Simulation summary

Within r2SCANh, elpasolite cesium silver indium chloride is found to have a computed direct band gap of 2.42 eV.

Within MS2, rhombohedral bismuth triiodide is found to have a computed band-gap energy of 2.72 eV. Experimentally, it has an optical gap of 1.68 eV (UV-Vis).

Within B3LYP, rhombohedral arsenic (remark: it relaxed far from the starting structure) is found to have an a-axis lattice constant of 3.648 Å and a cell length c of 25.454 Å. When it is measured, a = 3.76, c = 10.555 Å (arsenic structure, 299 K, X-ray diffraction).

Within vdW-DF-cx, magnetite (ferroferric oxide) (Fd-3m) (remark: the same as without the splitting, since it is a metal in vdW-DF-cx) is found to have a highest zone-center phonon frequency with LO-TO splitting of 624 1/cm.

Within GGA-PBE, ScNi2 (Fd-3m) is found to have an a-axis lattice constant of 6.915 Å. In the lab, ScNi2 (Fd-3m) shows a = 6.926 Å (C15 Cu2Mg type).

perovskite potassium copper fluoride (I4/mcm) was studied in B3LYP (remark: the highest of several in any direction), where its ω_LO(Γ) equals 538 1/cm.

Within r2SCAN+D3, eskolaite (chromium(III) oxide) (remark: without LO-TO splitting) is found to have a maximum zone-center phonon frequency (no LO-TO splitting) of 679 1/cm.

monoclinic zinc tungstate was studied in rev-vdW-DF2, where its modulus of elasticity in shear (isotropic) equals 52.2 GPa, its polycrystalline Young's modulus E equals 140 GPa, its ν (polycrystalline) equals 0.343, its C11 equals 220 GPa, its C12 equals 104 GPa and its C13 equals 115 GPa.

barium zinc tungstate (Fm-3m) was studied in rVV10, where its computed band-gap energy equals 2.99 eV.

alpha-Fe2O3 (R-3c) was studied in PBE+U, where its B_0 equals 187 GPa. In experiments on it, the bulk modulus is 231 GPa (powder, X-ray diffraction under hydrostatic compression below 30 kbar).

Within PBE0, Fe4O5 (Cmcm) is found to have a computed band-gap energy of 0.00 eV.

Within r2SCAN+D3, Heusler Cu2MnIn is found to have a V/N of 14.4 A^3/atom. In the lab, it shows a volume of 14.80 Å³/atom (diffraction).

CaMg2Bi2 (P-3m1) was studied in revPBE, where its V/N equals 31.6 A^3/atom. In experiments on it, the volume is 29.57 Å³/atom (173 K, diffraction).

Within vdW-DF2, LiInS2 (Pna21) is found to have a ΔE_f of -1.08 eV per atom.

Within r2SCANh, LuNiSi3 (Cmmm) is found to have an a-axis lattice constant of 3.874 Å, a unit-cell edge length b of 20.708 Å and a cell length c of 3.878 Å.

hexavanadium tridecaoxide (C2/m) was studied in BEEF-vdW, where its ΔE_f equals -2.34 eV per atom. In the lab, it shows a formation enthalpy of -1062 kcal/mol (298 K).